Compound  Symmetry  System  Method  Remark  Result  experiment
rhombohedral TiV3C3  R3m  -  r2SCAN  -  density ρ 5.488 g/cm3; avg. NN distance rNN 2.039 Å; cell length a 2.970 Å; lattice constant c 28.12 Å; average first-shell bond length around the V site 2.076 Å  -
tetragonal SmNiRuGe2  I-4m2  -  PBEsol  -  density of states within about 0.2 eV of the Fermi energy 2.022 states/eV per atom; spin polarization P close to the Fermi level 78.44 %; largest local magnetic moment (spin contribution) 5.558 Bohr magnetons  -
tetragonal Ru4FeAl3  P4/mmm  -1.5% uniaxial strain along [001]  PET-OMat-S (machine-learned potential)  -  strain energy Es 1.824 meV/atom; tension-positive uniaxial stress -2.956 GPa  -
triclinic C17H22B10  P-1  at 0.5 GPa  LDA  doubtful  harmonic average of the effective mass of holes over crystal directions 4.349 mₑ  -
hexagonal ZrScP4  P6/mmm  -  HSE06  -  wavenumber of the lowest-lying optical phonon at the Brillouin zone centre (negative if imaginary) 29.92 1/cm  -
Mg2ZnAl  P4mm  -  HSEsol  -  calculated band gap 0.00 eV  -
NbCu3  Fm-3m  -  SCAN  -  heat of formation 0.09 eV per atom  -
tetragonal Ta2W2Ru  I4/mmm  -  PBEsol  -  volume per atom 16.0 Å^3/atom  -
rhombohedral Sc4NiPt2Pd  R-3m  -  r2SCAN  -  density of states within about 0.2 eV of the Fermi energy 0.604 states/eV per atom  -
orthorhombic ScInGa2Se6  Imm2  -  HSE06  doubtful: the gap is so narrow that the bands may be inverted  harmonic average of the effective mass of holes over crystal directions 0.148 mₑ  -
Tl2PdF3I  Amm2  -  HSE06  -  heat of formation -1.41 eV per atom  -
CrFe2Ni5  I4/mmm  -1% biaxial strain in the (001) plane  r2SCAN  doubtful: it relaxed to a cell whose proportions differ from the given one's by over 8%  magnetization M 1.63 μB per atom  -
Nb2Ir2GaBi  I-42d  -  PBEsol  -  Debye temperature ΘD from the average sound velocity 288.7 K  -
monoclinic In4BAs3Sb2  Cm  -  PBEsol  -  volume per atom 27.0 Å^3/atom  -
cubic CaTiO3  Pm-3m  -  r2SCAN  -  heat of formation -3.43 eV per atom  CaTiO3 (monoclinic): formation enthalpy = -1662 kJ/mol
orthorhombic Nb2CoIr  Pmn21  -  PBEsol  -  volume per atom 14.9 Å^3/atom  -
rhombohedral Pd3Si4  R-3m  -2.4% biaxial strain in the (0001) plane  PBEsol  -  density of states within about 0.2 eV of the Fermi energy 0.357 states/eV per atom; strain energy Es 13.08 meV/atom; average of the two in-plane principal stresses (tension taken as positive) -5.385 GPa  -
tetragonal ordered Cd0.5Zn0.5S  P-4m2  -1.6% biaxial strain in the (110) plane  vdW-DF-cx  -  strain energy Es 2.277 meV/atom; average of the two in-plane principal stresses (tension taken as positive) -1.023 GPa  -
tetragonal CoPtCu3Al3  P4mm  on the lattice of CoPtNi3Al3  r2SCAN  -  bulk modulus 215 GPa  -
tetragonal AgCuAl2S4  I-42m  -  HSE06  -  electron effective mass 0.25 mₑ  -
orthorhombic La3NbO7  Cmcm  -  PBEsol  without LO-TO splitting  highest optical phonon frequency at Γ 807 1/cm  -
scheelite-type HfGeO4  -  +2.4% biaxial strain in the (110) plane  r2SCAN  -  threshold energy for strong absorption (10 per micrometer) 5.186 eV; R(589 nm) 12.60 %; real refractive index (589 nm) 2.100; extinction coefficient at 589 nm 0.000; real refractive index (193 nm) 2.587; extinction coefficient at 193 nm 0.486  -
tetragonal LaAu2Li2  I4/mmm  -1.6% biaxial strain in the (001) plane  CHGNet 0.3.0 (machine-learned potential)  -  volume per atom 20.9 Å^3/atom  -
Ca4PbO5  I4  -  WC  -  calculated minimum direct band gap 2.674 eV  -
double perovskite Ba2GdSbO6  -  -  PBEsol  -  cell length a 8.459 Å; density ρ 7.128 g/cm3; avg. NN distance rNN 2.219 Å  a = 8.48 Å (300 K, synchrotron powder XRD), density = 7.054 g/cm³
Sc5Ag4Li  P4/mmm  -  r2SCAN  -  calculated band gap 0.00 eV  -
Sr2ZrIrO6  C2/m  -  PBEsol  -  bulk modulus 179 GPa  -
monoclinic NaScAs2O7  C2  +1% biaxial strain in the (001) plane  PBEsol  -  strain energy Es 0.881 meV/atom; average of the two in-plane principal stresses (tension taken as positive) 1.216 GPa  -
cubic K2PdF6  Fm-3m  -  r2SCAN  -  Poisson's ratio νH in the Hill approximation 0.292; vL (polycrystal) 3.330 km/s; isotropic aggregate VS 1.805 km/s; Debye temperature ΘD from the average sound velocity 241.8 K  -
DyAuPb  F-43m  -  PBEsol  -  heat of formation -0.67 eV per atom  -
CuMo8  I4/mmm  +1.5% uniaxial strain along [110]  LDA  -  density of states within about 0.2 eV of the Fermi energy 0.792 states/eV per atom  -
monoclinic Ni4Au2CuAgPb8  C2/m  at 2 GPa  r2SCAN  -  cell length a 10.60 Å; b-axis length 8.531 Å; lattice constant c 9.044 Å; density ρ 12.30 g/cm3; avg. NN distance rNN 2.650 Å; shortest Pb nearest-neighbour distance 2.629 Å  -